At the PBEsol level, plutonium silicide (PuSi) [Pnma, No. 62] shows a cell parameter a of 7.812 Å, a b-axis lattice constant of 3.810 Å, a c of 5.622 Å, a theoretical density of 10.80 g/cm^3, a mean nearest-neighbour distance of 2.673 Å and a shortest interatomic contact of 2.403 Å. Experimentally, it has a = 7.933, b = 3.847, c = 5.727 Å (diffraction, on the paper's own axes) and a density of 10.15 g/cm³ (orthorhombic, B27 (FeB type), calculated from lattice constants, X-ray).